DFT results

crystal	symmetry	system	lab value	method	remark	result
half-Heusler lithium zinc nitride	-	-	a = 4.877 Å (C1_b, ordered), density 4.61 g/cm³ (antifluorite type)	PBE	-	length of lattice vector a 4.926 angstrom; theoretical density 4.797 g/cm^3; mean nearest-neighbour (NN) spacing 2.133 angstrom; smallest interatomic separation 2.133 angstrom
wolframite-type ScTaO4	P2/c	(001) surface, 5.1 Å film	-	LDA	-	calculated band-gap energy 2.80 eV
orthorhombic Sb$_2$SeSI$_2$	Pmn2$_1$, orthorhombic	-	-	PBE+D3(BJ)	doubtful	electron effective mass m* 0.38 m₀
trigonal Pb$_3$C$_2$Ge	P3m1, trigonal	-	-	PBE+D3(BJ)	-	density of states within about 0.4 eV of the Fermi energy 0.258 states/eV per atom
silicon	-	nitrogen on a lattice site, 1/54 substitution	-	r²SCAN	-	substitution energy E$_{sub}$ 1.60 eV
cubic BeFeCoSi(110) surface	F$\bar{4}$3m, cubic	7.5 Å thick	-	PBE	doubtful	density of states within about 0.2 eV of the Fermi energy 0.790 states/eV per atom
Nb2FeNiS2	Pm	-	-	PBE	doubtful	density of states within about 0.4 eV of the Fermi energy 0.426 states/eV per atom
monoclinic SiGeAs$_2$O	P2$_1$, monoclinic	-	-	MACE-MPA-0 (machine-learned potential)	-	volume 21.8 Å³/atom
rhombohedral ordered Sc$_{0.5}$In$_{0.5}$N(10$\bar{1}$0) surface	R$\bar{3}$m, rhombohedral	4.7 Å thick	-	r2SCAN+D3(BJ)	-	electron work function 3.69 eV
yellow-phase cesium lead iodide(010) surface	-	9.5 Å thick	-	PBEsol	-	mean nearest-neighbour (NN) spacing 3.180 angstrom; geometric slab thickness excluding atomic radii 7.605 angstrom; smallest interatomic separation 2.991 angstrom
orthorhombic Al$_2$Se$_2$ClBr	Pmm2, orthorhombic	antimony on the selenium site (site 1 of 2), -1.2% biaxial strain in the (001) plane (indexed on the ordered cell), 25% Sb doping	-	PBE+D3(BJ)	-	length of lattice vector a 3.487 angstrom; b lattice parameter 5.110 angstrom; c lattice constant 7.721 angstrom; mean distance between the dopant and its 4 nearest neighbours 2.679 angstrom; change in average atomic volume 3.137 %
rhombohedral Mg$_2$Pt$_3$O$_8$(0001) surface	R$\bar{3}$m, rhombohedral	14.5 Å thick	-	PBEsol	-	E$_{vac}$ − E$_{CBM}$ 5.41 eV
tetragonal ordered Sn$_{0.5}$Si$_{0.5}$O$_2$(100) surface	P$\bar{4}$2$_1$m, tetragonal	8.9 Å thick	-	r2SCAN+D3(BJ)-ATM	-	E$_{vac}$ − E$_{VBM}$ 8.01 eV
2H-gallium phosphide(11$\bar{2}$0) surface	-	3.9 Å thick	GaP (F-43m): ionisation energy 6.01 eV	PBEsol+D3(BJ)	-	E$_{vac}$ − E$_{VBM}$ 5.86 eV
TiTaAlC	P-3m1	Mo substituting for Ti, 1 in 8	-	PBEsol	-	density of states within about 0.4 eV of the Fermi energy 0.358 states/eV per atom
monoclinic PbSi$_2$N$_4$	Cc, monoclinic	-	-	PBEsol	doubtful: it includes the strain energy of another functional's geometry	E$_{form}$ -0.28 eV per atom
rhombohedral MnFe$_3$(11$\bar{2}$0) surface	R$\bar{3}$m, rhombohedral	3.6 Å thick	-	MEAM (force field)	-	surface energy γ 2.16 J/m^2
epsilon-iron monosilicide(001) surface	P2$_1$3, cubic	4.4 Å thick	-	optB88-vdW	-	net spin moment 0.82 μ_B/atom
CuZnO2	P3m1	neutral O vacancy (next to 3 Cu and 1 Zn), 36-atom cell, from the pure elements	-	LDA	-	defect formation enthalpy ΔH$_f$ 2.40 eV
TiTaRu2	P4/mmm	-	-	PBE	-	length of lattice vector a 3.112 angstrom; c lattice constant 6.302 angstrom; theoretical density 11.72 g/cm^3; mean nearest-neighbour (NN) spacing 2.692 angstrom; smallest interatomic separation 2.677 angstrom
PbTiO3	P-1	Sb substituting for Pb, 1 in 8	-	PBE	-	length of lattice vector a 3.818 angstrom; b lattice parameter 9.157 angstrom; c lattice constant 9.090 angstrom; mean distance between the dopant and its 5 nearest neighbours 2.315 angstrom; change in average atomic volume -0.519 %
tetragonal BaAgNiP$_2$(100) surface	I$\bar{4}$m2, tetragonal	4.1 Å thick	-	PBEsol	-	calculated band-gap energy 0.00 eV
trigonal InGa$_2$N$_3$	P3m1, trigonal	neutral gallium-on-nitrogen antisite defect (site 1 of 6), vs. pure elements, 36 atoms/cell	-	SevenNet-l3i5 (machine-learned potential)	-	defect formation enthalpy ΔH$_f$ 4.78 eV
rhombohedral boron oxide	R$\bar{3}$c, rhombohedral	-	B2O3 (P3121): volume 9.05 Å³/atom (diffraction)	rev-vdW-DF2	-	volume 10.0 Å³/atom